{"formula": "mercury copper arsenide HgCuAs", "sg": "P4/nmm", "case": "3 GPa", "xc": "vdW-DF-C09", "computed band gap [eV]": 0.00}
{"formula": "Si2CN4", "sg": "Aea2", "case": "under biaxial strain of +3.6% in the (001) plane, other dimensions fixed", "xc": "PBE0@PBE", "computed minimum vertical band gap [eV]": 6.323}
{"formula": "ordered Si0.5Ge0.5", "sg": "Pmma", "case": "(100)-plane biaxial strain: -3%", "xc": "PBEsol", "strain energy Es [meV per atom]": 22.94, "avg. in-plane stress (+ = tension) [GPa]": -5.517}
{"formula": "wurtzite BeSe", "measured": "BeSe (adamantine, F-43m): band gap = 4.3 eV (300 K)", "xc": "GW (G₀W₀@PBEsol)", "computed band gap [eV]": 4.44}
{"formula": "GeBiGaSe4", "sg": "I-4m2", "case": "at 1 GPa", "xc": "PBE", "relative change in volume ΔV/V0 [%]": -1.968}
{"formula": "cubic perovskite BaZrO3", "case": "+1.6% [111] uniaxial strain, lateral dimensions fixed", "xc": "LDA", "mean nearest-neighbour distance [angstrom]": 2.262, "shortest Zr nearest-neighbour distance [angstrom]": 2.092, "maximum distance from Zr to its first-shell neighbors [angstrom]": 2.092}
{"formula": "cobalt zinc oxide Co3Zn2O8", "sg": "P63mc", "case": "(0001)-plane biaxial strain: +1%", "xc": "r²SCAN", "computed band gap [eV]": 0.46}
{"formula": "barium copper oxide BaCu3O4", "sg": "Cmmm", "case": "(001)-plane biaxial strain: +1%", "measured": "unstrained BaCu3O4 (Cmmm): volume = 14.80 Å³/atom (diffraction)", "xc": "PBE", "mean atomic volume [Å³ per atom]": 15.7}
{"formula": "titanium silicide Ti5Si3", "sg": "P63/mcm", "measured": "volume = 15.57 Å³/atom (diffraction)", "xc": "MACE-MPA-0 (machine-learned potential)", "mean atomic volume [Å³ per atom]": 15.5}
{"formula": "Ni4In3Al3", "sg": "P2/m", "case": "-1.2% uniaxial strain along [100]", "xc": "MACE-MPA-0 (machine-learned potential)", "strain energy Es [meV per atom]": 1.523, "uniaxial stress σ (positive in tension) [GPa]": -2.598}
{"formula": "ordered In0.75Ga0.25S", "case": "2D form, under an in-plane biaxial strain of -1%", "xc": "HSE03", "computed band gap [eV]": 2.81}
{"formula": "α-CsPbI3", "case": "1 GPa", "xc": "LDA", "remark": "without LO-TO splitting", "highest optical phonon frequency at Γ [1/cm]": 118}
{"formula": "sodium strontium vanadium oxide NaSrV2O6", "sg": "P4/mmm", "xc": "PBE+U", "unit-cell edge length a [angstrom]": 5.418, "lattice constant c [angstrom]": 3.851}
{"formula": "strontium tin lead oxide Sr2SnPbO6", "sg": "P4/mmm", "xc": "PBEsol", "remark": "doubtful", "density of states within about 0.2 eV of the Fermi energy [states/eV per atom]": 0.024}
{"formula": "SrCuNiAs2", "sg": "I-4m2", "case": "+3% uniaxial strain along [100], other dimensions held", "xc": "LDA", "Fermi-level density of states [states/eV per atom]": 0.397}
{"formula": "yttrium indium nitride YInN2", "sg": "P4/mmm", "xc": "PET-OMat-S (machine-learned potential)", "E_f [eV per atom]": -0.74}
{"formula": "Sb2GaAs3", "sg": "I-4m2", "xc": "PBE", "E_f [eV per atom]": 0.13}
{"formula": "cubic K2SiF6", "case": "+1.6% uniaxial deformation along [001]", "xc": "PBE", "remark": "doubtful", "mh* (harmonic average over directions) [m_e]": 6.269}
{"formula": "Ni", "sg": "Im-3m", "measured": "Ni (fcc, Fm-3m): ordered moment = 0.6 μB (for Ni, 0 K, neutron diffraction)", "xc": "PBEsol", "density of states within about 0.2 eV of the Fermi energy [states/eV per atom]": 1.682, "average electron speed at the Fermi level [10⁵ m/s]": 2.673, "spin polarisation in the vicinity of the Fermi level [%]": -56.25, "largest local spin magnetic moment μ_spin [Bohr magnetons]": 0.506}
{"formula": "sodium copper sulfide Na2Cu4S3", "sg": "C2/m", "case": "under biaxial strain of +2.4% in the (010) plane, other dimensions fixed", "xc": "PBEsol", "strain energy Es [meV per atom]": 6.443, "avg. in-plane stress (+ = tension) [GPa]": 2.527}
{"formula": "TiPtSi", "sg": "Pnma", "case": "-1.5% biaxial strain in the (001) plane", "xc": "PBEsol", "computed band gap [eV]": 0.00}
{"formula": "SnSi5Ge6", "sg": "Pm", "xc": "PET-OMat-S (machine-learned potential)", "bulk modulus K [GPa]": 65}
{"formula": "RhCu", "sg": "P-6m2", "xc": "PBEsol", "density [g/cm3]": 10.78, "mean nearest-neighbour distance [angstrom]": 2.617, "unit-cell edge length a [angstrom]": 2.637, "lattice constant c [angstrom]": 4.257, "mean distance between the rhodium site and the 12 closest atoms [angstrom]": 2.627}
{"formula": "rock-salt CdTe", "case": "-2.25% [110] uniaxial strain, lateral dimensions fixed", "xc": "revTPSS", "density of states within about 0.2 eV of the Fermi energy [states/eV per atom]": 0.383, "average electron speed at the Fermi level [10⁵ m/s]": 5.436}
{"formula": "BaSrTi2O6", "sg": "Amm2", "xc": "PBEsol", "unit-cell edge length a [angstrom]": 3.928, "b-axis lattice constant [angstrom]": 7.867, "lattice constant c [angstrom]": 7.971, "density [g/cm3]": 5.619, "mean nearest-neighbour distance [angstrom]": 2.080}
{"formula": "Co3Pt3Al2", "sg": "Fmmm", "case": "spins ferromagnetic", "xc": "PBE", "computed band gap [eV]": 0.00}
{"formula": "L12 Pd3Sn", "sg": "Pm-3m", "case": "+0.5% uniaxial strain along [111]", "measured": "unstrained Pd3Sn (Pm-3m): volume = 15.61 Å³/atom (diffraction)", "xc": "rev-vdW-DF2", "mean atomic volume [Å³ per atom]": 16.1}
{"formula": "ordered Hf0.5Ti0.5O2", "sg": "Pmn21", "case": "20 GPa", "xc": "r²SCAN", "mh* (harmonic average over directions) [m_e]": 3.384}
{"formula": "Y4Bi2NbSbO14", "sg": "C2/m", "xc": "LDA", "computed minimum vertical band gap [eV]": 2.078}
{"formula": "LiH2N", "sg": "Fddd", "xc": "vdW-DF-C09", "energy relative to the I-4 phase [meV per atom]": 0.27}
{"formula": "cubic SrTiO3", "sg": "Pm-3m", "case": "+2% biaxial strain in the (001) plane", "measured": "unstrained SrTiO3 (Pm-3m): volume = 11.85 Å³/atom (diffraction)", "xc": "LDA", "mean atomic volume [Å³ per atom]": 11.9}
{"formula": "Fe3Co2Ni", "sg": "P4/mmm", "case": "+1.5% biaxial strain in the (001) plane", "xc": "MEAM (force field)", "mean atomic volume [Å³ per atom]": 11.7}